Computed values

[MACE-MPA-0 (machine-learned potential)] diamond cubic tin: hardness (Vickers, empirical estimate) = 1.618 GPa, aggregate compressional wave velocity VP = 3.027 km/s, shear sound speed (polycrystalline) = 1.395 km/s, Debye characteristic temperature from elastic data = 141.9 K [lab value: Debye temperature = 210 K (gray); Sn (I41/amd): longitudinal speed of sound = 3380 m/s (293 K), transverse speed of sound = 1.67 km/s (polycrystal, 295 K); Sn (bct, I41/amd): Vickers hardness = 5 kgf/mm² (annealed)]
[PET-OMat-S (machine-learned potential)] ordered Si₀.₅Sn₀.₅ in F4̄3m, #216: hardness (Vickers, empirical estimate) = 5.516 GPa, aggregate compressional wave velocity VP = 4.817 km/s, shear sound speed (polycrystalline) = 2.896 km/s, Debye characteristic temperature from elastic data = 314.1 K
[PET-OMAD-S (machine-learned potential)] Al₄PN₃ in P4̄3m, #215: hardness (Vickers, empirical estimate) = 10.82 GPa, aggregate compressional wave velocity VP = 9.233 km/s, shear sound speed (polycrystalline) = 4.913 km/s, Debye characteristic temperature from elastic data = 701.3 K
[PET-OMat-S (machine-learned potential)] Sn5Si3 in P-43m: hardness (Vickers, empirical estimate) = 4.610 GPa, aggregate compressional wave velocity VP = 4.306 km/s, shear sound speed (polycrystalline) = 2.553 km/s, Debye characteristic temperature from elastic data = 270.8 K
[GFN1-xTB (tight binding)] InB3N4 in P-43m: hardness (Vickers, empirical estimate) = 18.68 GPa, aggregate compressional wave velocity VP = 8.972 km/s, shear sound speed (polycrystalline) = 4.904 km/s, Debye characteristic temperature from elastic data = 807.3 K
[MACE-MPA-0 (machine-learned potential)] zinc-blende GaAs in F-43m: hardness (Vickers, empirical estimate) = 5.015 GPa, aggregate compressional wave velocity VP = 4.629 km/s, shear sound speed (polycrystalline) = 2.556 km/s, Debye characteristic temperature from elastic data = 295.5 K [lab value: Knoop hardness = 7.5 GPa (sphalerite, single crystal, 25 g load, varies with orientation), longitudinal speed of sound = 5.24 km/s, transverse speed of sound = 3.35 km/s (single crystal, 300 K, piezoelectrically active shear mode), Debye temperature = 345 K (cubic, 300 K)]
[MACE-MPA-0 (machine-learned potential)] SnC₇ in P4̄3m, #215: hardness (Vickers, empirical estimate) = 18.45 GPa, aggregate compressional wave velocity VP = 8.306 km/s, shear sound speed (polycrystalline) = 4.724 km/s, Debye characteristic temperature from elastic data = 792.2 K
[LDA] ordered Sn₀.₁₂₅Si₀.₈₇₅ in P4̄3m, #215: hardness (Vickers, empirical estimate) = 8.221 GPa, aggregate compressional wave velocity VP = 7.193 km/s, shear sound speed (polycrystalline) = 4.199 km/s, Debye characteristic temperature from elastic data = 501.0 K
[GFN1-xTB (tight binding)] Si3C5 in P-43m: hardness (Vickers, empirical estimate) = 25.97 GPa, aggregate compressional wave velocity VP = 12.46 km/s, shear sound speed (polycrystalline) = 7.444 km/s, Debye characteristic temperature from elastic data = 1152 K
[PBE] germanium (Ge): hardness (Vickers, empirical estimate) = 6.678 GPa, aggregate compressional wave velocity VP = 4.844 km/s, shear sound speed (polycrystalline) = 2.958 km/s, Debye characteristic temperature from elastic data = 337.8 K [lab value: Knoop hardness = 750 kgf/mm², longitudinal speed of sound = 5.18 km/s (293 K), transverse speed of sound = 3.18 km/s (298 K, quasi-isotropic), Debye temperature = 373 K (compiled low-temperature limit)]
[LDA] ordered Sn₀.₁₂₅Ge₀.₈₇₅ in P4̄3m, #215: hardness (Vickers, empirical estimate) = 7.228 GPa, aggregate compressional wave velocity VP = 4.825 km/s, shear sound speed (polycrystalline) = 2.920 km/s, Debye characteristic temperature from elastic data = 337.0 K
[LDA] indium antimonide (InSb) (remark: doubtful): hardness (Vickers, empirical estimate) = 3.200 GPa, aggregate compressional wave velocity VP = 3.588 km/s, shear sound speed (polycrystalline) = 1.915 km/s, Debye characteristic temperature from elastic data = 196.6 K [lab value: microindentation hardness = 220 kgf/mm², longitudinal speed of sound = 3.4 km/s, transverse speed of sound = 1.91 km/s (293 K), Debye temperature = 202 K]